Calculated properties

1. BaIn2O5Sr (Cc, #9): DFT (PBE) shear modulus (Hill average) 39.98 GPa, Young's modulus (Hill average) 104.9 GPa
2. CsI (Pm-3m, #221), on the lattice of TlI: DFT-LDA shear modulus (Hill average) 22.24 GPa, Young's modulus (Hill average) 58.26 GPa, elastic constant C11 65.23 GPa, elastic constant C12 43.94 GPa, elastic constant C44 36.24 GPa [lab value: unstrained CsI (CsCl type, Pm-3m): shear modulus 7.28 GPa (295 K, Hill average of measured single-crystal constants, ultrasonic pulse); unstrained CsI (cubic, Pm-3m): Young's modulus 18 GPa (293 K, polycrystal average from single-crystal data)]
3. InO4ScZn (R3m, #160): MACE-MPA-0 (machine-learned potential) shear modulus (Hill average) 50.08 GPa, Young's modulus (Hill average) 133.7 GPa, elastic constant C11 218.7 GPa, elastic constant C12 130.9 GPa, elastic constant C13 79.53 GPa, elastic constant C33 204.6 GPa
4. As4Sn3 (P-43m, #215): PET-OMat-S (machine-learned potential) shear modulus (Hill average) 28.05 GPa, Young's modulus (Hill average) 67.27 GPa, elastic constant C11 66.45 GPa, elastic constant C12 22.72 GPa, elastic constant C44 33.13 GPa, Poisson's ratio (Hill average) 0.199
5. Mg3SSe3Zn (R3m, #160): PET-OMat-S (machine-learned potential) shear modulus (Hill average) 18.84 GPa, Young's modulus (Hill average) 50.15 GPa, elastic constant C11 79.42 GPa, elastic constant C12 38.09 GPa, elastic constant C13 31.51 GPa, elastic constant C33 83.72 GPa
6. B2NAs (P3m1): DFT (PBEsol) shear modulus (Hill average) 113.4 GPa, Young's modulus (Hill average) 284.5 GPa, elastic constant C11 321.2 GPa, elastic constant C12 145.6 GPa, elastic constant C13 59.80 GPa, elastic constant C33 584.6 GPa
7. R8 Si: DFT-LDA (remark: doubtful) shear modulus (Hill average) 69.80 GPa, Young's modulus (Hill average) 166.2 GPa, Poisson's ratio (Hill average) 0.191, Vickers hardness (empirical estimate) 10.54 GPa, longitudinal speed of sound in a polycrystal 8.262 km/s, transverse speed of sound in a polycrystal 5.109 km/s [lab value: Si (Fd-3m): shear modulus 68.1 GPa (treated as isotropic solid), Poisson's ratio 0.23 (polycrystal), microindentation hardness 1150 kgf/mm², longitudinal speed of sound 8.97 km/s, transverse speed of sound 5.5 km/s; Si (phase not stated): Young's modulus 160 GPa (membrane material)]
8. α-PbO2-type O2Sn: vdW-DF shear modulus (Hill average) 66.55 GPa, Young's modulus (Hill average) 172.3 GPa, energy relative to the rutile structure 7.24 meV/atom, Poisson's ratio (Hill average) 0.295, longitudinal speed of sound in a polycrystal 5.991 km/s [lab value: O2Sn (P42/mnm): shear modulus 101.7 GPa, Young's modulus 263 GPa (298 K), longitudinal speed of sound 7.05 km/s; O2Sn (rutile, P42/mnm): Poisson's ratio 0.294 (298 K, Hill average from single-crystal constants, ultrasonic pulse)]
9. N8Si3Zr3 (Imm2, #44): PET-OMat-S+D3(BJ) (machine-learned potential) shear modulus (Hill average) 58.39 GPa, Young's modulus (Hill average) 155.8 GPa, Poisson's ratio (Hill average) 0.334, longitudinal speed of sound in a polycrystal 6.959 km/s, transverse speed of sound in a polycrystal 3.476 km/s, elastic Debye temperature 513.9 K
10. In6P5As (Cm): MACE-MPA-0 (machine-learned potential) shear modulus (Hill average) 17.82 GPa, Young's modulus (Hill average) 48.08 GPa
11. NbPtTi2 (Fm-3m, #225): PET-OMat-S (machine-learned potential) shear modulus (Hill average) 62.52 GPa, Young's modulus (Hill average) 166.7 GPa, elastic constant C11 273.2 GPa, elastic constant C12 113.5 GPa, elastic constant C44 53.06 GPa, Poisson's ratio (Hill average) 0.333
12. LaLuO7Si2 (C2, #5): SevenNet-0 (machine-learned potential) shear modulus (Hill average) 49.80 GPa, Young's modulus (Hill average) 132.2 GPa, Poisson's ratio (Hill average) 0.327, longitudinal speed of sound in a polycrystal 6.031 km/s, transverse speed of sound in a polycrystal 3.057 km/s, elastic Debye temperature 426.8 K
13. Cu2ZnTiS4 (Pmn21): MACE-MPA-0 (machine-learned potential) shear modulus (Hill average) 22.34 GPa, Young's modulus (Hill average) 60.49 GPa, energy relative to the I-42m structure 2.00 meV/atom
14. ScAlN2 (P3m1), at 5 GPa: PET-OMat-S (machine-learned potential) shear modulus (Hill average) 61.82 GPa, Young's modulus (Hill average) 165.5 GPa, elastic constant C11 269.8 GPa, elastic constant C12 133.0 GPa, elastic constant C13 138.4 GPa, elastic constant C33 197.9 GPa
15. AgAl2Ti (P-6m2, #187): PET-OMat-S (machine-learned potential) shear modulus (Hill average) 55.19 GPa, Young's modulus (Hill average) 141.5 GPa, elastic constant C11 166.1 GPa, elastic constant C12 69.74 GPa, elastic constant C13 80.70 GPa, elastic constant C33 179.0 GPa
16. Al3AsSb2 (Imm2, #44): PET-MAD-S 1.6+D3(BJ) (machine-learned potential) shear modulus (Hill average) 31.71 GPa, Young's modulus (Hill average) 80.24 GPa
17. CoNi2Sn6 (I4/mmm, #139): SevenNet-0 (machine-learned potential) shear modulus (Hill average) 19.93 GPa, Young's modulus (Hill average) 55.35 GPa, elastic constant C11 109.2 GPa, elastic constant C12 76.62 GPa, elastic constant C13 64.41 GPa, elastic constant C33 118.0 GPa
18. In2ScAlN4 (Pm): PET-OMat-S (machine-learned potential) shear modulus (Hill average) 59.85 GPa, Young's modulus (Hill average) 156.6 GPa
19. CdHg2Mg2Se5 (I-4m2, #119): MACE-MPA-0 (machine-learned potential) shear modulus (Hill average) 14.42 GPa, Young's modulus (Hill average) 38.64 GPa, elastic constant C11 64.30 GPa, elastic constant C12 22.17 GPa, elastic constant C13 35.12 GPa, elastic constant C33 49.42 GPa
20. NiCl2 (P-3m1): rev-vdW-DF2 shear modulus (Hill average) 16.96 GPa, Young's modulus (Hill average) 43.20 GPa, largest spin moment on one atom 1.422 μB, energy relative to the R-3m structure -0.53 meV/atom, Poisson's ratio (Hill average) 0.274 [lab value: NiCl2 (R-3m): ordered moment 2.11 μB (for Ni)]
21. B6N5P (Cm, #8): DFT (PBEsol) shear modulus (Hill average) 295.0 GPa, Young's modulus (Hill average) 674.6 GPa, Poisson's ratio (Hill average) 0.143, Vickers hardness (empirical estimate) 44.55 GPa, longitudinal speed of sound in a polycrystal 14.46 km/s
22. Mn2MoSi (Fm-3m, #225): PET-OMat-S (machine-learned potential) shear modulus (Hill average) 104.5 GPa, Young's modulus (Hill average) 276.9 GPa, elastic constant C11 414.3 GPa, elastic constant C12 188.3 GPa, elastic constant C44 99.14 GPa, Poisson's ratio (Hill average) 0.325
23. rock-salt LaP: DFT (PBEsol) shear modulus (Hill average) 46.45 GPa, Young's modulus (Hill average) 116.2 GPa, elastic constant C11 180.9 GPa, elastic constant C12 26.40 GPa, elastic constant C44 32.63 GPa
24. InN4Sc2Y (I-4m2, #119): PET-MAD-S 1.6 (machine-learned potential) shear modulus (Hill average) 124.4 GPa, Young's modulus (Hill average) 304.5 GPa, elastic constant C11 330.4 GPa, elastic constant C12 102.0 GPa, elastic constant C13 114.2 GPa, elastic constant C33 329.8 GPa
25. CoPt (Pm-3m, #221), on the lattice of CoFe: EAM (force field) shear modulus (Hill average) 98.32 GPa, Young's modulus (Hill average) 271.3 GPa, elastic constant C11 434.8 GPa, elastic constant C12 345.5 GPa, elastic constant C44 165.6 GPa [lab value: unstrained CoPt (phase not stated): Young's modulus 196.13 GPa (tempered after quenching, partly ordered)]
26. FeSi-type RuSi (P213, #198): revPBE shear modulus (Hill average) 100.1 GPa, Young's modulus (Hill average) 257.6 GPa, elastic constant C11 288.8 GPa, elastic constant C12 157.3 GPa, elastic constant C44 132.7 GPa
27. H6K2PbSn (P4/mmm, #123): PET-MAD-S 1.6 (machine-learned potential) shear modulus (Hill average) 14.05 GPa, Young's modulus (Hill average) 35.67 GPa, elastic constant C11 66.22 GPa, elastic constant C12 5.30 GPa, elastic constant C13 6.12 GPa, elastic constant C33 64.03 GPa
28. Hg2Li4NiSn (R3m, #160): PET-OMat-S (machine-learned potential) shear modulus (Hill average) 19.51 GPa, Young's modulus (Hill average) 51.53 GPa, elastic constant C11 90.41 GPa, elastic constant C12 35.68 GPa, elastic constant C13 25.05 GPa, elastic constant C33 80.62 GPa
29. 6H-SZn (P63mc, #186), started as P63mc (form 1): DFT (PBEsol) shear modulus (Hill average) 34.35 GPa, Young's modulus (Hill average) 89.94 GPa, elastic constant C11 127.4 GPa, elastic constant C12 60.33 GPa, elastic constant C13 46.77 GPa [lab value: SZn (F-43m): Young's modulus 74.5 GPa (Cleartran grade); SZn (phase not stated): shear modulus 33 GPa (ceramic, 293 K, polycrystal average computed from measured single-crystal data)]
30. AlCu2GaO4 (P-3m1, #164): SevenNet-0 (machine-learned potential) shear modulus (Hill average) 56.79 GPa, Young's modulus (Hill average) 152.8 GPa, elastic constant C11 237.3 GPa, elastic constant C12 86.62 GPa, elastic constant C13 103.2 GPa, elastic constant C33 507.8 GPa
31. Re (Fm-3m, #225): EAM (force field) shear modulus (Hill average) 161.5 GPa, Young's modulus (Hill average) 423.2 GPa, elastic constant C11 495.1 GPa, elastic constant C12 310.6 GPa, elastic constant C44 235.0 GPa, Poisson's ratio (Hill average) 0.310 [lab value: Re (hcp, P63/mmc): Young's modulus 460 GPa (293 K, in tension), Poisson's ratio 0.29 (298 K); Re (hexagonal, P63/mmc): shear modulus 178 GPa]
32. Ni3Pd2Pt3 (Pmmm, #47): MACE-MPA-0 (machine-learned potential) shear modulus (Hill average) 72.04 GPa, Young's modulus (Hill average) 193.4 GPa